Relaxed structures from a DFT study of Au on Ta's site in LiTaO3 (R3c)

They can include metastable forms and reference structures, such as a clean host or a free molecule. Learned potentials proposed many of the starting structures, and made any amorphous part.

A periodic cell (AuLi38O114Ta37, charge +4, atomic moments summing to 1.7 μB), relaxed in r2SCAN with forces of up to 0.13 eV/Å left:
190
Lattice="7.706 10.3812 4.6005 12.8434 -1.483 -4.6005 -5.1374 11.8642 -4.6005" pbc="T T T"
O 7.674 9.386 -7.902
O 6.43 10.059 -7.568
O 8.61 11.804 -7.401
Li 5.009 8.74 -6.868
Li 7.677 13.433 -6.866
Li 10.578 8.814 -6.783
Ta 10.28 5.973 -6.213
Ta 2.628 10.346 -6.221
Ta 10.249 14.835 -6.218
Au 7.822 10.488 -6.148
O 9.646 7.603 -5.33
O 4.334 10.131 -5.299
O 1.967 11.89 -5.252
O 12.173 3.033 -5.238
O 9.25 4.676 -5.247
O 6.795 5.72 -5.226
O 11.898 5.757 -5.216
O 4.587 7.505 -5.249
O 1.626 9.06 -5.214
O 11.813 9.102 -5.224
O -0.885 10.183 -5.24
O 12.202 11.946 -5.24
O 4.129 13.494 -5.236
O 9.253 13.54 -5.222
O 6.784 14.608 -5.229
O 11.909 14.629 -5.228
O 9.616 16.368 -5.238
O 11.824 17.94 -5.241
O 9.457 10.451 -5.11
O 6.983 11.905 -5.102
O 6.986 9.06 -5.049
Li 10.271 3.123 -4.606
Li 7.809 7.316 -4.553
Li 2.582 7.381 -4.584
Li 12.868 7.425 -4.611
Li 0.02 11.854 -4.616
Li 7.685 16.343 -4.58
Li 12.716 16.291 -4.591
Li 5.104 11.836 -4.547
Li 10.349 12.053 -4.52
Ta 10.203 0.183 -4.108
Ta 15.274 17.6 -4.095
Ta 7.702 4.445 -3.878
Ta 12.824 4.466 -3.887
Ta 0.05 8.912 -3.898
Ta -2.558 13.348 -3.892
Ta 2.56 13.294 -3.937
Ta 7.717 13.409 -3.872
Ta 12.835 13.404 -3.925
Ta 10.257 17.754 -3.894
Ta 5.076 8.908 -3.828
Ta 10.325 8.856 -3.843
O 8.727 3.11 -2.954
O 8.359 5.995 -2.952
O 8.58 8.725 -3.02
O 8.741 12 -2.988
O 0.904 13.131 -2.956
O 1.005 16.462 -2.959
O 8.742 -0.268 -2.942
O 5.784 1.529 -2.92
O 10.949 1.455 -2.894
O 3.57 3.119 -2.927
O 13.836 3.142 -2.93
O 6.065 4.241 -2.916
O 11.181 4.214 -2.937
O 3.204 5.996 -2.947
O 13.467 5.984 -2.918
O 11.237 7.544 -2.893
O 1.011 7.573 -2.929
O 6.131 7.58 -2.944
O -1.61 8.686 -2.948
O 3.468 8.72 -2.914
O 13.731 8.682 -2.942
O 0.628 10.447 -2.915
O 5.771 10.43 -2.913
O 10.936 10.406 -2.908
O 16.048 10.427 -2.916
O -1.635 12.01 -2.882
O 3.573 12.016 -2.936
O 13.814 12.015 -2.934
O 6.069 13.149 -2.922
O 11.212 13.139 -2.937
O 16.316 13.144 -2.936
O 3.238 14.845 -2.943
O -1.926 14.891 -2.931
O 8.38 14.882 -2.894
O 13.516 14.886 -2.93
O 6.146 16.474 -2.935
O 11.288 16.465 -2.928
O 16.393 16.588 -2.929
O 3.471 17.599 -2.922
O 8.617 17.586 -2.928
O 13.75 17.599 -2.939
O 10.913 19.3 -2.941
Li 7.714 1.463 -2.303
Li -0.019 5.944 -2.296
Li 5.123 5.931 -2.287
Li 15.388 5.916 -2.284
Li 12.821 10.348 -2.274
Li 7.696 10.397 -2.304
Li -0.018 14.848 -2.318
Li 5.185 14.818 -2.282
Li 7.712 19.283 -2.293
Li 10.262 5.898 -2.237
Li 2.547 10.389 -2.233
Li 10.288 14.833 -2.245
Li 15.444 14.855 -2.244
Ta 15.294 11.892 -1.669
Ta 2.603 16.203 -1.686
Ta 10.265 2.948 -1.593
Ta 0 3.003 -1.596
Ta 5.136 2.962 -1.587
Ta 2.541 7.393 -1.57
Ta 7.688 7.407 -1.592
Ta 12.869 7.409 -1.56
Ta 17.922 7.386 -1.643
Ta 0.015 11.921 -1.592
Ta 5.135 11.873 -1.58
Ta 10.308 11.861 -1.574
Ta 7.701 16.339 -1.565
Ta 12.869 16.294 -1.583
Ta 5.172 20.763 -1.581
O 1.648 20.442 -0.796
O 6.696 6.094 -0.653
O 4.206 7.199 -0.654
O 1.944 0.07 -0.624
O 4.129 1.651 -0.583
O 6.784 2.748 -0.63
O 1.609 2.757 -0.578
O 4.477 4.493 -0.645
O 9.635 4.481 -0.629
O 1.545 6.084 -0.623
O 11.829 6.106 -0.612
O 9.339 7.209 -0.637
O 14.5 7.214 -0.621
O 17.409 8.914 -0.578
O 1.922 8.954 -0.634
O 7.077 8.95 -0.645
O 12.215 8.953 -0.623
O 9.281 10.548 -0.634
O 14.443 10.547 -0.611
O 19.568 10.52 -0.622
O 4.121 10.562 -0.612
O 1.636 11.673 -0.617
O 6.786 11.677 -0.629
O 11.943 11.655 -0.625
O 17.057 11.756 -0.639
O 4.492 13.406 -0.626
O 9.636 13.39 -0.639
O 14.766 13.404 -0.635
O 1.567 14.967 -0.649
O 6.684 15.013 -0.623
O 11.843 15.004 -0.622
O 4.195 16.133 -0.629
O 9.35 16.103 -0.62
O 1.825 17.747 -0.639
O 7.071 17.871 -0.634
O 4.123 19.53 -0.515
Li 2.55 4.443 0.025
Li 7.688 4.448 -0.048
Li 5.142 8.883 -0.013
Li 10.284 8.899 0.02
Li 15.436 8.873 0.039
Li 2.587 13.35 -0.013
Li 7.696 13.37 0.013
Li 5.168 17.834 0.038
Li 12.84 13.347 0.053
Ta 5.11 5.912 0.693
Ta 10.267 5.923 0.716
Ta 2.542 10.388 0.71
Ta 7.712 10.391 0.688
Ta 12.866 10.371 0.724
Ta 10.278 14.833 0.715
Ta 5.123 14.855 0.706
O 5.744 7.47 1.604
O 3.477 5.73 1.664
O 10.887 7.457 1.7
O 3.538 9.055 1.672
O 8.715 9.1 1.701
O 13.9 9.066 1.678
O 6.063 10.168 1.658
O 11.222 10.168 1.689
O 8.328 11.905 1.7
O 6.133 13.536 1.672
O 8.63 14.621 1.684
O 5.739 16.403 1.668
Li 5.144 11.864 2.029
Li 7.658 7.464 2.101
Li 10.269 11.854 2.303
Li 7.718 10.327 3.949

A periodic cell (AuLi38O114Ta37, charge -4), relaxed in r2SCAN:
190
Lattice="7.706 10.3812 4.6005 12.8434 -1.483 -4.6005 -5.1374 11.8642 -4.6005" pbc="T T T"
Li 7.692 10.382 -8.61
O 5.981 10.484 -7.671
O 8.396 8.861 -7.61
O 8.66 11.763 -7.607
Li 5.291 8.894 -6.905
Li 7.678 13.186 -6.876
Li 10.033 9.151 -6.773
Ta 10.275 5.941 -6.186
Ta 2.576 10.382 -6.191
Ta 10.288 14.831 -6.184
O 6.57 8.449 -5.253
Au 7.187 10.356 -5.31
O 6.958 12.35 -5.287
O 12.218 3.012 -5.221
O 9.267 4.611 -5.216
O 6.753 5.673 -5.229
O 11.93 5.704 -5.23
O 4.339 7.374 -5.158
O 9.672 7.437 -5.18
O 11.969 8.998 -5.154
O 1.543 9.072 -5.232
O 4.17 10.148 -5.173
O -0.93 10.174 -5.22
O 9.642 10.191 -5.157
O 1.937 11.919 -5.219
O 12.212 11.902 -5.227
O 4.151 13.541 -5.22
O 11.947 14.632 -5.225
O 9.65 16.38 -5.231
O 11.839 17.977 -5.223
O 9.329 13.565 -5.15
O 6.786 14.815 -5.137
Li 7.811 7.265 -4.575
Li 5.129 11.927 -4.63
Li 10.276 11.883 -4.62
Li 10.289 2.965 -4.544
Li 2.521 7.44 -4.522
Li 12.842 7.379 -4.511
Li -0.008 11.871 -4.55
Li 12.852 16.331 -4.54
Li 7.75 16.372 -4.52
Ta 10.267 -0.007 -3.869
Ta 7.704 4.426 -3.875
Ta 12.879 4.45 -3.888
Ta -0.017 8.9 -3.879
Ta 5.221 8.871 -3.939
Ta 10.257 8.983 -3.918
Ta 12.846 13.349 -3.881
Ta 2.574 13.352 -3.877
Ta 7.707 13.362 -3.873
Ta 10.264 17.82 -3.89
Ta 15.425 17.809 -3.853
Ta -2.597 13.355 -3.844
O 13.715 17.523 -2.964
O 8.578 -0.177 -2.923
O 5.812 1.535 -2.918
O 10.901 1.574 -2.926
O 3.584 3.117 -2.927
O 8.703 3.142 -2.906
O 13.858 3.118 -2.914
O 6.049 4.252 -2.927
O 11.206 4.26 -2.935
O 3.207 5.938 -2.885
O 8.33 5.994 -2.94
O 13.522 5.97 -2.917
O 11.342 7.541 -2.91
O 0.995 7.572 -2.928
O 3.483 8.642 -2.927
O -1.652 8.681 -2.921
O 8.63 8.686 -2.898
O 13.795 8.7 -2.89
O 0.664 10.428 -2.931
O 16.055 10.443 -2.93
O -1.531 12.024 -2.907
O 3.598 12.034 -2.927
O 8.716 12.04 -2.902
O 13.838 12.008 -2.932
O 0.949 13.143 -2.912
O 11.195 13.129 -2.922
O 16.314 13.163 -2.923
O 13.475 14.848 -2.908
O -1.883 14.91 -2.921
O 3.237 14.878 -2.933
O 8.367 14.958 -2.912
O 0.999 16.446 -2.926
O 16.419 16.427 -2.918
O 6.116 16.499 -2.886
O 11.256 16.468 -2.932
O 3.478 17.585 -2.93
O 8.621 17.625 -2.916
O 10.928 19.34 -2.92
O 6.077 7.562 -2.787
O 5.734 10.375 -2.797
O 10.976 10.399 -2.795
O 6.086 13.171 -2.83
Li 0.013 5.925 -2.254
Li 10.273 5.954 -2.289
Li 2.6 10.37 -2.29
Li 7.706 10.38 -2.278
Li 0.006 14.808 -2.257
Li 10.278 14.832 -2.267
Li 15.388 14.842 -2.251
Li 7.69 19.287 -2.251
Li 7.73 1.501 -2.247
Li 5.125 5.914 -2.232
Li 15.422 5.949 -2.246
Li 12.869 10.374 -2.232
Li 5.138 14.842 -2.235
Ta 0.023 2.956 -1.563
Ta 5.143 2.96 -1.571
Ta 10.341 2.987 -1.562
Ta 2.602 7.445 -1.606
Ta 7.69 7.427 -1.585
Ta 12.799 7.423 -1.599
Ta 17.982 7.446 -1.567
Ta -0.014 11.827 -1.564
Ta 5.156 11.861 -1.575
Ta 10.29 11.852 -1.577
Ta 15.409 11.865 -1.582
Ta 2.566 16.308 -1.576
Ta 7.71 16.31 -1.581
Ta 12.814 16.351 -1.566
Ta 5.112 20.755 -1.559
O 1.701 2.782 -0.667
O 17.281 8.992 -0.695
O 17.046 11.703 -0.662
O 1.898 17.808 -0.663
O 4.127 19.386 -0.666
O 1.966 0.048 -0.616
O 4.182 1.632 -0.647
O 6.803 2.771 -0.621
O 4.505 4.505 -0.626
O 9.612 4.53 -0.643
O 1.57 6.096 -0.625
O 6.731 6.08 -0.588
O 11.852 6.091 -0.593
O 4.219 7.2 -0.608
O 9.356 7.218 -0.618
O 14.495 7.206 -0.621
O 1.925 8.947 -0.617
O 7.074 8.953 -0.593
O 12.207 8.953 -0.601
O 9.273 10.545 -0.601
O 14.396 10.541 -0.627
O 4.138 10.551 -0.593
O 19.529 10.583 -0.622
O 1.676 11.663 -0.635
O 6.796 11.67 -0.59
O 11.926 11.691 -0.58
O 4.477 13.391 -0.593
O 9.618 13.393 -0.619
O 14.749 13.386 -0.613
O 1.576 14.967 -0.621
O 6.7 14.999 -0.612
O 11.816 14.961 -0.647
O 4.223 16.1 -0.625
O 9.344 16.123 -0.593
O 7.056 17.859 -0.621
O 1.625 20.52 -0.628
Li 7.724 4.446 0.04
Li 2.592 4.46 0.028
Li 5.135 8.899 0.037
Li 10.278 8.894 0.047
Li 15.393 8.904 0.017
Li 2.564 13.335 0.037
Li 12.839 13.369 0.044
Li 5.134 17.781 0.039
Li 7.709 13.361 0.056
Ta 5.157 5.936 0.731
Ta 10.264 5.938 0.713
Ta 2.573 10.386 0.715
Ta 7.711 10.388 0.735
Ta 12.838 10.39 0.737
Ta 5.13 14.819 0.73
Ta 10.279 14.819 0.713
O 3.505 5.75 1.682
O 5.788 7.472 1.674
O 10.915 7.475 1.665
O 3.579 9.051 1.656
O 8.704 9.055 1.69
O 13.828 9.055 1.686
O 6.059 10.19 1.682
O 11.192 10.179 1.682
O 8.37 11.911 1.693
O 6.145 13.504 1.677
O 8.619 14.619 1.66
O 5.794 16.345 1.683
Li 7.697 7.399 2.372
Li 5.127 11.878 2.361
Li 10.295 11.867 2.381

A periodic cell (AuLi38O114Ta37, charge -3, atomic moments summing to 1 μB), relaxed in r2SCAN:
190
Lattice="7.706 10.3812 4.6005 12.8434 -1.483 -4.6005 -5.1374 11.8642 -4.6005" pbc="T T T"
Li 7.739 10.329 -8.964
O 8.583 8.806 -7.783
O 6.053 10.488 -7.588
O 8.641 11.744 -7.585
Li 5.242 8.899 -6.81
Li 10.215 8.974 -6.813
Li 7.675 13.242 -6.791
Ta 10.266 5.939 -6.183
Ta 2.584 10.382 -6.183
Au 7.707 10.36 -6.153
Ta 10.26 14.818 -6.178
O 12.206 3.007 -5.222
O 9.27 4.606 -5.217
O 6.774 5.719 -5.221
O 11.92 5.712 -5.225
O 4.432 7.43 -5.194
O 9.635 7.445 -5.201
O 11.91 9.018 -5.193
O 1.563 9.074 -5.221
O -0.932 10.174 -5.221
O 4.201 10.176 -5.196
O 9.558 10.177 -5.163
O 1.93 11.921 -5.225
O 12.206 11.897 -5.22
O 4.134 13.544 -5.22
O 9.267 13.53 -5.197
O 11.921 14.616 -5.224
O 6.79 14.805 -5.167
O 9.65 16.372 -5.223
O 11.846 17.965 -5.222
O 6.625 8.865 -5.142
O 6.824 12.263 -5.144
Li 7.721 7.401 -4.583
Li -0.002 11.858 -4.556
Li 5.084 11.866 -4.584
Li 10.252 11.875 -4.582
Li 12.837 16.314 -4.557
Li 10.28 2.966 -4.543
Li 2.561 7.438 -4.536
Li 12.838 7.393 -4.541
Li 7.747 16.359 -4.52
Ta 10.293 -0.011 -3.854
Ta 7.71 4.447 -3.873
Ta 12.863 4.447 -3.887
Ta -0.016 8.879 -3.888
Ta 5.203 8.9 -3.895
Ta 10.25 8.952 -3.896
Ta -2.582 13.342 -3.864
Ta 7.641 13.322 -3.893
Ta 12.841 13.344 -3.882
Ta 2.567 13.351 -3.886
Ta 10.27 17.824 -3.884
Ta 15.444 17.763 -3.898
O 8.611 -0.185 -2.922
O 5.799 1.537 -2.923
O 10.918 1.553 -2.917
O 3.577 3.12 -2.927
O 8.707 3.142 -2.915
O 13.845 3.117 -2.917
O 6.053 4.251 -2.924
O 11.195 4.253 -2.939
O 3.213 5.959 -2.898
O 8.343 5.99 -2.922
O 13.508 5.971 -2.92
O 0.991 7.568 -2.919
O 11.313 7.559 -2.92
O -1.648 8.686 -2.912
O 3.464 8.672 -2.914
O 8.622 8.692 -2.904
O 13.786 8.701 -2.906
O 0.649 10.428 -2.933
O 5.785 10.449 -2.908
O 16.058 10.437 -2.919
O -1.546 12.027 -2.916
O 3.587 12.035 -2.929
O 8.707 12.024 -2.916
O 13.845 12.021 -2.923
O 0.934 13.143 -2.919
O 11.192 13.138 -2.923
O 16.323 13.156 -2.909
O -1.905 14.889 -2.925
O 3.225 14.877 -2.931
O 13.48 14.868 -2.924
O 8.358 14.963 -2.91
O 0.993 16.445 -2.93
O 16.426 16.397 -2.942
O 6.12 16.51 -2.884
O 11.279 16.483 -2.932
O 3.479 17.575 -2.942
O 8.632 17.63 -2.915
O 13.781 17.582 -2.904
O 10.936 19.342 -2.92
O 6.096 7.554 -2.833
O 10.959 10.41 -2.846
O 6.065 13.234 -2.763
Li 7.725 1.499 -2.26
Li 0.008 5.926 -2.255
Li 10.276 5.947 -2.28
Li 15.418 5.936 -2.253
Li 2.583 10.375 -2.28
Li 7.708 10.389 -2.292
Li -0.007 14.813 -2.26
Li 10.266 14.838 -2.281
Li 15.396 14.826 -2.252
Li 7.699 19.287 -2.256
Li 5.127 5.918 -2.239
Li 12.86 10.382 -2.241
Li 5.125 14.873 -2.221
Ta 0.014 2.956 -1.568
Ta 5.136 2.961 -1.578
Ta 10.322 2.986 -1.558
Ta 2.589 7.445 -1.599
Ta 7.693 7.417 -1.577
Ta 12.814 7.423 -1.603
Ta 17.988 7.429 -1.568
Ta -0.001 11.835 -1.573
Ta 5.146 11.889 -1.576
Ta 10.268 11.861 -1.587
Ta 15.42 11.868 -1.569
Ta 2.563 16.3 -1.588
Ta 7.727 16.284 -1.595
Ta 12.835 16.342 -1.578
Ta 5.119 20.738 -1.573
O 1.888 17.811 -0.67
O 4.14 19.333 -0.745
O 1.943 0.046 -0.64
O 4.157 1.635 -0.636
O 1.679 2.771 -0.649
O 6.789 2.771 -0.62
O 4.494 4.502 -0.629
O 9.614 4.528 -0.642
O 1.563 6.095 -0.627
O 6.717 6.082 -0.596
O 11.847 6.093 -0.611
O 4.214 7.203 -0.606
O 9.351 7.224 -0.618
O 14.495 7.209 -0.628
O 1.916 8.947 -0.608
O 7.057 8.949 -0.608
O 12.209 8.953 -0.615
O 17.319 8.966 -0.648
O 4.138 10.543 -0.616
O 9.268 10.544 -0.613
O 14.404 10.545 -0.624
O 19.548 10.55 -0.617
O 1.667 11.662 -0.629
O 6.784 11.66 -0.6
O 11.916 11.677 -0.6
O 17.059 11.676 -0.63
O 4.464 13.383 -0.573
O 9.623 13.4 -0.621
O 14.757 13.398 -0.616
O 1.566 14.971 -0.625
O 6.702 15.008 -0.594
O 11.835 14.983 -0.632
O 4.214 16.089 -0.628
O 9.361 16.128 -0.597
O 7.072 17.861 -0.627
O 1.644 20.529 -0.641
Li 7.716 4.45 0.034
Li 2.577 4.456 0.034
Li 5.132 8.897 0.041
Li 10.28 8.901 0.039
Li 15.406 8.909 0.029
Li 7.707 13.354 0.042
Li 12.84 13.358 0.037
Li 5.148 17.761 0.012
Li 2.558 13.342 0.054
Ta 5.138 5.929 0.73
Ta 10.271 5.939 0.714
Ta 2.579 10.384 0.717
Ta 7.704 10.384 0.724
Ta 12.836 10.387 0.728
Ta 5.135 14.825 0.738
Ta 10.279 14.831 0.716
O 10.931 7.484 1.645
O 3.49 5.73 1.683
O 5.783 7.463 1.673
O 3.58 9.054 1.669
O 8.705 9.056 1.673
O 13.843 9.062 1.682
O 6.056 10.183 1.683
O 11.192 10.173 1.674
O 8.359 11.911 1.683
O 6.141 13.499 1.684
O 8.624 14.618 1.671
O 5.796 16.349 1.688
Li 7.706 7.397 2.333
Li 5.132 11.868 2.361
Li 10.284 11.856 2.352

A periodic cell (AuLi38O114Ta37, charge -1, atomic moments summing to 0.9 μB), relaxed in r2SCAN:
190
Lattice="7.706 10.3812 4.6005 12.8434 -1.483 -4.6005 -5.1374 11.8642 -4.6005" pbc="T T T"
Li 7.721 10.328 -9.109
O 8.49 8.862 -7.665
O 6.116 10.502 -7.523
O 8.623 11.688 -7.51
Li 10.261 8.916 -6.856
Li 5.181 8.88 -6.837
Li 7.678 13.31 -6.793
Au 7.703 10.373 -6.259
Ta 10.269 5.929 -6.184
Ta 2.575 10.378 -6.182
Ta 10.263 14.824 -6.176
O 12.2 3.009 -5.223
O 9.271 4.603 -5.219
O 6.783 5.719 -5.226
O 11.92 5.72 -5.227
O 4.496 7.461 -5.223
O 9.625 7.451 -5.22
O 6.706 9.002 -5.196
O 1.57 9.062 -5.222
O 11.845 9.057 -5.222
O -0.925 10.172 -5.226
O 4.21 10.183 -5.21
O 9.39 10.193 -5.196
O 1.924 11.915 -5.228
O 12.197 11.907 -5.226
O 6.938 12.089 -5.18
O 4.13 13.522 -5.223
O 9.272 13.523 -5.2
O 11.922 14.619 -5.227
O 6.778 14.695 -5.203
O 9.636 16.368 -5.225
O 11.84 17.956 -5.223
Li 10.274 2.965 -4.561
Li 2.58 7.422 -4.561
Li 7.713 7.419 -4.6
Li 12.832 7.414 -4.565
Li 0 11.857 -4.568
Li 5.125 11.874 -4.575
Li 10.246 11.868 -4.592
Li 12.837 16.309 -4.568
Li 7.717 16.328 -4.549
Ta 10.281 0.005 -3.868
Ta 7.707 4.448 -3.878
Ta 12.847 4.447 -3.885
Ta -0.008 8.884 -3.89
Ta 5.181 8.917 -3.899
Ta 10.238 8.928 -3.904
Ta -2.568 13.338 -3.875
Ta 2.566 13.342 -3.884
Ta 7.667 13.313 -3.889
Ta 12.837 13.343 -3.884
Ta 10.268 17.807 -3.884
Ta 15.424 17.759 -3.891
O 8.625 -0.201 -2.923
O 5.781 1.53 -2.921
O 10.918 1.535 -2.922
O 3.568 3.12 -2.921
O 8.706 3.128 -2.922
O 13.839 3.121 -2.916
O 6.054 4.242 -2.922
O 11.191 4.247 -2.932
O 3.216 5.974 -2.92
O 8.348 5.98 -2.922
O 13.486 5.98 -2.927
O 1.006 7.574 -2.924
O 6.136 7.569 -2.911
O 11.275 7.588 -2.929
O -1.65 8.684 -2.922
O 3.504 8.686 -2.926
O 8.625 8.691 -2.904
O 13.765 8.696 -2.924
O 0.641 10.425 -2.928
O 5.784 10.442 -2.908
O 10.921 10.435 -2.916
O 16.055 10.426 -2.916
O -1.563 12.023 -2.925
O 3.568 12.025 -2.919
O 8.699 12.034 -2.903
O 13.844 12.023 -2.919
O 0.918 13.14 -2.926
O 11.193 13.143 -2.921
O 16.331 13.14 -2.911
O 6.043 13.182 -2.857
O -1.925 14.878 -2.923
O 3.215 14.874 -2.93
O 8.342 14.913 -2.921
O 13.484 14.873 -2.928
O 16.419 16.42 -2.937
O 0.996 16.459 -2.93
O 6.127 16.488 -2.908
O 11.276 16.48 -2.924
O 3.483 17.581 -2.931
O 8.627 17.605 -2.922
O 13.777 17.583 -2.92
O 10.929 19.332 -2.922
Li 7.707 1.486 -2.265
Li 0.005 5.93 -2.263
Li 5.136 5.932 -2.265
Li 10.274 5.944 -2.277
Li 15.407 5.93 -2.263
Li 2.574 10.372 -2.275
Li 7.706 10.384 -2.281
Li 12.838 10.38 -2.265
Li -0.007 14.823 -2.266
Li 10.261 14.832 -2.276
Li 15.403 14.817 -2.26
Li 7.703 19.279 -2.264
Li 5.128 14.846 -2.246
Ta -0.002 2.956 -1.575
Ta 5.134 2.964 -1.582
Ta 10.285 2.982 -1.568
Ta 2.581 7.427 -1.593
Ta 7.697 7.414 -1.581
Ta 12.823 7.42 -1.596
Ta 17.987 7.41 -1.575
Ta 0.005 11.854 -1.579
Ta 5.138 11.877 -1.574
Ta 10.273 11.863 -1.584
Ta 15.411 11.86 -1.575
Ta 2.565 16.299 -1.587
Ta 7.716 16.286 -1.595
Ta 12.841 16.315 -1.582
Ta 5.128 20.747 -1.579
O 1.904 17.822 -0.65
O 4.14 19.387 -0.675
O 1.928 0.043 -0.628
O 4.134 1.641 -0.617
O 1.644 2.753 -0.611
O 6.779 2.762 -0.622
O 4.487 4.496 -0.627
O 9.615 4.512 -0.631
O 1.568 6.099 -0.624
O 6.7 6.086 -0.619
O 11.835 6.091 -0.627
O 4.218 7.207 -0.62
O 9.347 7.213 -0.621
O 14.481 7.21 -0.626
O 1.922 8.949 -0.625
O 7.056 8.946 -0.617
O 17.346 8.941 -0.61
O 12.197 8.951 -0.624
O 4.132 10.543 -0.616
O 9.27 10.543 -0.618
O 14.408 10.538 -0.62
O 19.547 10.534 -0.616
O 1.651 11.661 -0.621
O 6.781 11.66 -0.609
O 11.922 11.66 -0.619
O 17.06 11.652 -0.614
O 4.476 13.391 -0.598
O 9.631 13.397 -0.62
O 14.764 13.391 -0.62
O 1.564 14.977 -0.624
O 6.701 14.992 -0.607
O 11.841 14.988 -0.622
O 4.214 16.094 -0.625
O 9.359 16.111 -0.614
O 7.072 17.845 -0.627
O 1.649 20.53 -0.637
Li 2.566 4.449 0.036
Li 7.701 4.447 0.033
Li 5.134 8.897 0.036
Li 10.272 8.899 0.03
Li 15.412 8.897 0.033
Li 2.562 13.344 0.048
Li 7.708 13.346 0.038
Li 12.841 13.346 0.035
Li 5.15 17.774 0.025
Ta 5.132 5.926 0.722
Ta 10.269 5.936 0.718
Ta 2.572 10.376 0.72
Ta 7.702 10.379 0.72
Ta 12.836 10.378 0.723
Ta 5.136 14.826 0.728
Ta 10.272 14.829 0.719
O 3.485 5.725 1.676
O 5.778 7.46 1.673
O 10.924 7.472 1.66
O 3.569 9.055 1.68
O 8.704 9.056 1.676
O 13.845 9.058 1.678
O 6.055 10.175 1.681
O 11.192 10.172 1.677
O 8.351 11.909 1.681
O 6.137 13.499 1.686
O 8.627 14.618 1.682
O 5.79 16.352 1.682
Li 7.702 7.403 2.325
Li 5.134 11.858 2.345
Li 10.273 11.856 2.339
